formula; symmetry; case; theory; remark; result; lab value
Pb8Se3STe4; R-3m; -; PW91; doubtful: it includes the strain energy of another functional's geometry; ΔH_mix relative to Pb2SeTe (R-3m) and Pb2STe (R-3m) 1.953 meV atom⁻¹; -
Sb4Se3Te3 (010) surface; C2/m; 8.3 Å thick film; TPSS; -; conduction band minimum below the vacuum level 3.94 eV; -
rhombohedral Sb (0001) surface; -; 14.7 Å thick film; LDA; doubtful: the k-mesh, or the interpolation on it, may be too coarse; N(E) within ~0.2 eV of E_F 0.121 states/eV per atom; -
InSc2AlN4; P-4m2; neutral N vacancy (next to 2 In and 2 Sc), 32-atom cell; WC; doubtful; "M_tot per cell 0.491 Bohr magnetons; maximum local spin moment 0.079 Bohr magnetons"; -
A15 Nb3Ga; -; -; GGA-PBEsol; -; N(E) within ~0.4 eV of E_F 1.242 states/eV per atom; -
Si (111) surface; -; 9.4 Å layer with hydrogen surface passivation; GGA-PBE; -; conduction band minimum below the vacuum level 3.69 eV; -
CoNi4Si10; Immm; -; MACE-MPA-0 (machine-learned potential); -; "isotropic shear modulus μ (Hill approximation) 56.92 GPa; polycrystalline Young's modulus (Hill) 154.1 GPa; polycrystalline Poisson's ratio ν (Hill average) 0.354"; -
PtCoCu4Ni2; P4/mmm; -; GGA-PBE; -; magnetization M 0.32 μB per atom; -
TiMoAlC (11-20) surface; P-3m1; 6.0 Å thick film; GGA-PBEsol; -; work function 3.70 eV; -
Ti2RuCN2; Imm2; -; GGA-PBE; -; N(E) within ~0.4 eV of E_F 0.245 states/eV per atom; -
TiSb2; I4/mcm; (101) surface, 6.6 Å film; r²SCAN; -; calculated band gap 0.00 eV; -
hexagonal CuS; -; -; GGA-PBE; -; V/N 17.4 Å3/atom; volume = 16.82 Å³/atom (55 K, diffraction)
AlB2-type YB2; P6/mmm; neutral H interstitial, 24-atom cell; GGA-PBEsol; -; N(E) within ~0.4 eV of E_F 0.305 states/eV per atom; -
hcp Mg; P63/mmc; -; GGA-PBEsol; doubtful; average band velocity magnitude at E_F 9.198 10⁵ m/s; -
TaW3CN3; P4mm; -; revTPSS; -; N(E) within ~0.4 eV of E_F 0.387 states/eV per atom; -
Co3Pd2 (110) surface; I4/mmm; 7.4 Å thick film; GGA-PBEsol; -; "N(E) within ~0.2 eV of E_F 1.075 states/eV per atom; near-E_F spin polarization -73.89 %; maximum local spin moment 2.048 Bohr magnetons"; -
BiSbSe3 (100) surface; Pnma; 5.8 Å thick film; HSE06@PBE; -; calculated band gap 1.45 eV; -
PbCl2-type ThS2 (001) surface; -; 17.1 Å thick film; HSE03; -; ionization potential (IP) 5.40 eV; -
LiScTe2 (11-20) surface; R3m; 9.2 Å thick film; HSE06; -; calculated minimum direct band gap 1.549 eV; -
Nb2AsP; Imm2; -; PBE+rVV10L; doubtful: the average over energy may be far from the value at the Fermi level itself, and can even change the other way; N(E) within ~0.4 eV of E_F 0.289 states/eV per atom; -
tetragonal AgGaS2 (110) surface; -; 4.1 Å thick film; HSE06@PBE; -; calculated band gap 3.64 eV; bulk AgGaS2 (I-42d): band gap = 2.7 eV (77 K, photoluminescence excitation)
Li3Zn2SbO6 (010) surface; C2/m; 9.0 Å thick film; PET-MAD-S 1.6+D3(BJ) (machine-learned potential); -; surface energy 1.40 J/m^2; -
YNbO4; P21; -; GGA-PBE; -; "lattice parameter along the a axis 5.243 Å; unit-cell edge length b 5.221 Å; cell length c 5.427 Å; mass density 5.552 g cm⁻³; mean NN distance 2.018 Å; β (conventional cell) 98.31 °"; YNbO4 (C2/c): density = 5.52 g/cm³
Ge2Si3 (001) surface; C2/m; 10.6 Å layer with hydrogen surface passivation; HSE06; -; calculated band gap 1.93 eV; -
InGaSe2; P63mc; 2D slab, 1-layer; r2SCAN+D3(BJ); doubtful; ionization potential (IP) 6.36 eV; -
In2AlAs2Sb (100) surface; Imm2; 4.3 Å thick film; r²SCAN; -; "mean NN distance 2.539 Å; slab thickness d between the centres of the outermost atoms 3.016 Å; shortest interatomic distance 2.391 Å"; -
GeBi4Te7; P-3m1; neutral vacancy on the bismuth sublattice (site 2 of 2), 36 atoms per supercell; rev-vdW-DF2; doubtful: the moment doesn't fit the electron count, so bands are partly filled on this k-mesh; "M_tot per cell 1.378 Bohr magnetons; maximum local spin moment 0.169 Bohr magnetons"; -
HfTiN; Pmn21; -; GGA-PBE; -; V/N 14.0 Å3/atom; -
Ti2SiGe; P21/m; tantalum-on-titanium substitution (site 1 of 4), 1 out of 16; r²SCAN; -; N(E) within ~0.4 eV of E_F 0.418 states/eV per atom; -
SnSi5 (010) surface; Imm2; 11.9 Å layer with hydrogen surface passivation; PW91; -; ionization potential (IP) 4.36 eV; -
Sr2LaRuO6; R-3; neutral O vacancy, 30-atom cell; GGA-PBE; not the ground state; "M_tot per cell 5 Bohr magnetons; maximum local spin moment 1.577 Bohr magnetons"; -
GeSb2Se2Te2; R-3m; -; GGA-PBEsol; doubtful: the average over energy may be far from the value at the Fermi level itself, and can even change the other way; N(E) within ~0.4 eV of E_F 0.320 states/eV per atom; -